Simulation summary

Formula	Space group	experiment	Theory	ΔH_f [eV/atom]
B2C4CrTi2V3	#38	-	DFT-r2SCAN	-0.71
β-B4Gd2O9	-	-	DFT-r2SCAN	-3.06
F10K12SiTe3	#47	-	DFT-HSE06	-2.39
Sc4RuCl6	Pbam	-	r2SCAN+rVV10	-1.96
Mo3OS5	Cm	-	DFT-r2SCAN	-1.12
O3PoSr	#33	-	DFT-r2SCAN	-1.98
Pd9Si2Zn9	#10	-	DFT-r2SCAN	-0.48
Se2SnY3	#164	-	DFT-r2SCAN	-1.62
Bi2CdS4	Fd-3m	-	r2SCAN+rVV10	-0.51
PbSb2O6-type O6Sb2Sr	-	-	r2SCAN+rVV10	-2.14
Cr3Gd2O12	#70	-	DFT-r2SCAN	-2.45
N2Zn3	#164	N2Zn3 (Ia-3): formation enthalpy -23 kJ/mol, or -0.047 eV/atom (298 K, Kubaschewski thermochemical tables)	DFT-r2SCAN	0.01
ScHf2GeSi2	Cmcm	-	DFT-r2SCAN	-0.83
AlCd2NaO4	#31	-	DFT-r2SCAN	-1.99
Ba3In2P4	#15	-	HSEsol	-0.96
L21 AlNi2Sc	-	-	DFT-r2SCAN	-0.62
C3F6N3Th2Y7	#156	-	DFT-r2SCAN	-2.42
Ge2LaNi9	#141	-	DFT-r2SCAN	-0.29
As7Ba8Cu3NaO32S	#6	-	r2SCAN+U	-2.19
AlBaFO4Si	#14	-	DFT-r2SCAN	-3.37
half-Heusler GeIrTa	-	-	DFT-r2SCAN	-0.70
Ga4O21P6	#18	-	DFT-HSE06	-2.19
ZnS	R3m	ZnS (zinc blende, F-43m): formation enthalpy -203 kJ/mol (298 K)	DFT-r2SCAN	-0.98
CaSb2Tl2	#166	-	DFT-r2SCAN	-0.38
Ti5Fe4In2	Cmmm	-	DFT-r2SCAN	-0.18
Al4Cd2S7	#42	-	r2SCAN+rVV10	-1.07
AsSYZn	#156	-	DFT-HSE06	-1.37
Al2CaNd2O7	#139	-	DFT-HSE06	-3.31
Li2LuTe4Y	#10	-	r2SCAN+rVV10	-1.45
Al3O7Ta	#2	-	DFT-r2SCAN	-3.20
LiPTc	#129	-	DFT-r2SCAN	-0.57
Au5Cu2Pt	#123	-	DFT-r2SCAN	-0.04